In experiments on GaAl2N3 (alloy, P63mc), the band gap is 4.87 eV (film, optical transmittance and reflectance). Calculations on gallium aluminum nitride (GaAl2N3) (space group No. 71) with HSEsol yield a calculated band-gap energy of 4.03 eV.
With revM11, we obtain for CdGaSbSe (space group No. 160) a calculated band-gap energy of 4.98 eV.
In experiments on PbS0.5Se0.5 (alloy, Fm-3m), the band gap is 0.33 eV (300 K). Calculations on Pb2SeS (space group C2/m) with HSE06 yield a calculated band-gap energy of 0.82 eV.
With HSE06, we obtain for magnesium beryllium arsenide (MgBe2As2) (space group No. 164) a calculated band-gap energy of 0.97 eV.
Calculations on Ba3SrLi3AgAs4 (space group No. 8) with PBEsol yield a calculated band-gap energy of 0.66 eV.
Calculations on SeO3 (space group Pnna) with AK13 yield a calculated band-gap energy of 1.81 eV.
In experiments on unstrained Li0.5Ag0.5GaSe2 (alloy, I-42d), the band gap is 2.2 eV. With DD-PBE0+SOC, we obtain for lithium silver gallium selenide (LiAgGa2Se4) (space group No. 121) (at the lattice parameters of LiAgGa2S4) a calculated band-gap energy of 2.17 eV.
Experimentally, unstrained AlP (F-43m) has a band gap of 2.5 eV (300 K). Calculations on zinc-blende aluminium phosphide (space group No. 216) (-2.4% equibiaxial strain in (111), other strain components zero) with r2SCAN yield a calculated band-gap energy of 1.73 eV.